| compound | space group | case | functional | remark | result | lab value |
|---|---|---|---|---|---|---|
| wurtzite AlN with In on 16.7% of the cation sites, with the dopants filling adjacent basal planes in turn | - | stress-free, Al40In8N48 cell | HSE06 | not checked against measurements | lattice constant a 3.171 Å; lattice constant c 5.122 Å | - |
| rutile TiO2 with 1 Ti replaced by Y and 1 by Ta in a supercell of 16 formula units | - | lowest-energy configuration found, relaxed to zero stress, space group Cm, parent rutile axes with a ≤ b | LDA | not checked against measurements; the rutile cell can't hold a distortion that may lower it | lattice constant a 4.587 Å; lattice constant b 4.587 Å; lattice constant c 2.963 Å; volume per formula unit 31.17 Å³; largest deviation of a cell angle from 90° 0.4 degrees | - |
| rutile TiO2 with 2 Ca for Ti and 2 O vacancies in 8 formula units | - | lowest arrangement found, stress-free, space group Amm2, the ideal rutile cell's axes a ≤ b | PBEsol | not checked against measurements; the rutile cell is probably only metastable; the rutile cell is partly reconstructed; its symmetry isn't settled | lattice constant a 4.770 Å; lattice constant b 4.770 Å; lattice constant c 3.207 Å; volume per formula unit 35.90 Å³; largest deviation of a cell angle from 90° 10.2 degrees | - |
| orthorhombic V3CAs | Cmcm, #63 | a < c < b | r²SCAN | - | lattice constant a 3.129 Å; lattice constant b 10.023 Å; lattice constant c 7.636 Å | a = 3.128, b = 10.14, c = 7.699 Å (diffraction, on the paper's own axes) |
| rock salt AlN with Zn on 16.7% of the cation sites and Ta on 8.33% of the cation sites | - | stress-free, one quasi-random Al36Zn8Ta4N48 cell | LDA | not checked against measurements | lattice constant a 4.104 Å | - |
| wurtzite GaN co-doped with Mg (4.17% of cation sites) and Sn (4.17% of cation sites) | - | cell and ions relaxed to zero stress, single Ga44Mg2Sn2N48 SQS cell | LDA | not checked against measurements | lattice constant a 3.172 Å; lattice constant c 5.165 Å | - |
| NaCl-type Al0.67Sc0.33N with magnesium substituting for 6.25% of the cations and charge-balancing vacancies at 2.08% of the nitrogen positions | - | cell and ions relaxed to zero stress, single Al29Sc16Mg3N47 SQS cell | LDA | not checked against measurements | lattice constant a 4.196 Å | - |
| polar orthorhombic (Pca21) ZrO2 with Sc on 3.12% of the cation sites and Cl on 1.56% of the anion sites | - | stress-free, one quasi-random Zr31ScO63Cl cell | r2SCAN+rVV10 | not checked against measurements | lattice constant a 5.284 Å; lattice constant b 5.073 Å; lattice constant c 5.093 Å | - |